tetragonal PbHgTh2N2 (P4mm) | DFT (r2SCAN) | magnetic moment per atom: 0.0 μB per atom
(10-10)-oriented wurtzite zinc monoxide surface (P63mc) | DD-RSH-CAM, with the vacuum from r2SCAN+rVV10 | E_vac − E_VBM (DD-RSH-CAM): 8.00 eV | E_vac − E_CBM (DD-RSH-CAM): 4.06 eV [measured: ionisation energy 7.82 eV ((10-10) face), electron affinity 4.6 eV ((10-10) face)]